Computed values

osbornite (TiN), (110)-oriented surface, 4.5 Å thick film | rev-vdW-DF2 | work function 3.53 eV [measured: TiN (Fm-3m): work function = 4.7 eV]
Ge2STe (Pm), neutral Te monovacancy, 32 atoms/cell | LDA | calculated gap between filled and empty levels 0.109 eV
cubic SrSi2, Ni at the Si position, 1 of 16 replaced | r²SCAN | lattice constant a 6.514 Å | mean distance from the doped site to its 3 nearest neighbours 2.259 Å | change in volume per atom -1.361 %
LaZn3PbSi (P63/mmc) | PET-OMat-S (machine-learned potential) | volume 21.8 Å³ per atom
WMoSi4 (C2/m), (100)-oriented surface, 3.9 Å thick film | PBEsol | work function 4.59 eV
PtNiGeSi (Pmn21) | PET-OMat-S (machine-learned potential) (remark: without LO-TO splitting) | top optical phonon 430 cm⁻¹
NbW2CrP2 (P4mm), (110)-oriented surface, 4.5 Å thick film | PBEsol (remark: doubtful) | calculated band gap 0.00 eV
EuGe2-type CaSi2 (P-3m1) | r²SCAN | density of states within about 0.2 eV of the Fermi level 0.170 states/eV per atom | mean Fermi velocity 6.669 10⁵ m/s
ferroelectric LiTaO3 (R3c), (11-20)-oriented surface, 7.7 Å thick film | PBE | electron affinity 3.86 eV
thortveitite-type Mg2As2O7 (C2/m), (110) surface, 10.2 Å film | HSE06@PBE (remark: doubtful: the cells may differ in a second way, such as a distortion that only some of them made, so their differences needn't come from the stated change) | calculated smallest direct gap 5.507 eV
CdZnW2O8 (P2), F substituting for O (site 2 of 4), 12.5% F | PBE | net spin moment of the cell 0.995 μB | largest spin moment on one atom 0.555 μB
VS (Pnma), (001)-oriented surface, 8.6 Å thick film | PBEsol | surface energy 1.28 J/m²
GaSe, neutral Ga monovacancy in a sheet, 36 atoms/cell | r²SCAN | height between the outermost atoms 4.777 Å | mean outward shift of the defect site's first shell of neighbours -0.603 Å | largest shift of a host atom 1.181 Å
wurtzite ZnTe (P63mc), (11-20) surface, 6.4 Å film | HSE06@PBE | calculated band gap 2.69 eV [measured: ZnTe (P63mc): optical gap = 3.13 eV (nanostructure, 1.5 nm, (11-20) face, UV-Vis absorption)]
β-Si3N4, C at the N position (site 2 of 2), 1 of 24 replaced | PBEsol | net spin moment of the cell 1 μB | largest spin moment on one atom 0.714 μB
hcp Re, (0001)-oriented surface, 11.1 Å thick film | PBEsol | work function 5.04 eV [measured: work function = 5.5 eV (single crystal, (0001) face)]